Computed values

MnP-type NiSi (Pnma), +3.6% shear strain between [001] and [100] / OFR2 / computed band gap 0.00 eV [experiment: unstrained NiSi (Pnma): band gap = 0 eV (a metal, no gap)]
vanadium trichloride (C2/m, No. 12) / rVV10 / density of states within about 0.2 eV of the Fermi level 0.846 states/eV per atom / spin polarisation near the Fermi level 100 % / largest spin moment on one atom 1.780 μB
Ti2GeN (P6_3/mmc, No. 194), shear strain of +6.75% between the [0001] and [1-100] directions / r²SCAN / mean distance to the nearest neighbour 2.201 Å / shortest distance from Ge to its first shell of neighbours 2.611 Å / longest distance from Ge to its first shell of neighbours 3.030 Å
V2Pt3S6Se4 (P3m1, No. 156) / HSE06+D3(BJ) / computed band gap 0.00 eV
CuAg3Zn2Si2S8 (P1, No. 1), uniaxial [010] strain of +2%, laterally clamped / B1WC / computed band gap 2.34 eV
CdSnSTe (P1, No. 1) / PET-OMat-S (machine-learned potential) / energy of formation -0.35 eV per atom
CaHgSn (P6_3/mmc, No. 194) / SG4 / density of states within about 0.2 eV of the Fermi level 0.367 states/eV per atom
Mn2Ga2Se5 (P-3m1, No. 164) / DFT-LDA (remark: not the ground state) / net moment 0.88 μB per atom
NpP (Fm-3m) / r²SCAN (remark: doubtful) / elastic constant C11 211.2 GPa / elastic constant C12 102.0 GPa / elastic constant C44 -14.68 GPa
LaYNi4Si4 (Cmmm) / r²SCAN+rVV10 / volume 15.4 Å³ per atom
Mn2CrGeS6 (R3, No. 146) / HSE / net moment 1.11 μB per atom
Li7Au2 (P-31m) / GGA-PBEsol / lowest optical phonon at the zone centre (negative if imaginary) 59.87 cm⁻¹
potassium monoxide, 2D slab, using the Tl2O cell parameters / WC / lowest optical phonon at the zone centre (negative if imaginary) 139.6 cm⁻¹
Sn3Se4 (Pbam) / r²SCAN / density of states within about 0.4 eV of the Fermi level 0.114 states/eV per atom
Ba2CrNbO6 (Fm-3m, No. 225), +1.6% uniaxial strain parallel to [111] / HSE (remark: not the ground state) / largest spin moment on one atom 2.808 μB
MnFeCo3PtNi2 (P2/m), +2.4% biaxial strain in the (001) plane / GGA-PBEsol / longest distance from Fe to its first shell of neighbours 2.593 Å / strain normal to the (001) plane -1.463 %
CaNiF6 (R-3, No. 148), +1.2% isotropic strain within the (11-20) plane / PBEsol+U / volume 12.5 Å³ per atom
Cd4SnSiO8 (P2/m), at 4.5 GPa / LAK / volume 11.9 Å³ per atom
Si6C5Sn (P3m1, No. 156) / vdW-DF-C09 / density of states within about 0.4 eV of the Fermi level 0.244 states/eV per atom
Pt4NiCu5 (P4/mmm, No. 123), +1% isotropic strain within the (001) plane / GGA-PBEsol / net moment 0.04 μB per atom
Be2Si2P3Sb (C2, No. 5), using the Be2Si2P3As cell parameters / r²SCAN / shear modulus (Hill average) 71.65 GPa / Young's modulus (Hill average) 177.5 GPa / Poisson's ratio (Hill average) 0.239 / longitudinal speed of sound in a polycrystal 7.741 km/s / transverse speed of sound in a polycrystal 4.535 km/s
Co3Mn2Al2Ni (P-4m2, No. 115) / GGA-PBEsol / volume 11.3 Å³ per atom
Mo2Mn (I4/mmm, No. 139) / HSE (remark: not the ground state) / computed band gap 0.00 eV
MgBe3SeTe3 (R3m, No. 160) / GGA-PBEsol / density 4.599 g/cm³ / mean distance to the nearest neighbour 2.390 Å / lattice constant a 4.018 Å / lattice constant c 39.75 Å / mean distance from the Be site to its 4 nearest neighbours 2.430 Å
MgIn2ZrN4 (Pmm2, No. 25) / DFT-LDA / hole mass (harmonic mean over directions) 0.705 m_e
C2H6Br5SeTa (Cmc2_1, No. 36) / HSE06+D3(BJ) / computed band gap 2.89 eV
HfSn4S8Se2 (C2/m) / GW (G0W0 from r²SCAN) / computed band gap 1.44 eV
HfZrSi2O8 (P-42m, No. 111), using the HfZrTi2O8 cell parameters / HSE / mean distance to the nearest neighbour 1.926 Å / mean distance from the Si site to its 4 nearest neighbours 1.887 Å
TaNbVO6 (Cm), spins up-up-down / WC / net moment 0.11 μB per atom
AgCo4Ni3 (P3m1, No. 156) / DFT-LDA / net moment 1.00 μB per atom
Ta4N3 (I4/mmm, No. 139) / GGA-PBEsol / density of states within about 0.2 eV of the Fermi level 0.326 states/eV per atom
montroydite (mercury oxide) (Pnma, No. 62) / r²SCAN+D3(BJ) / mean electron mass 1.17 electron masses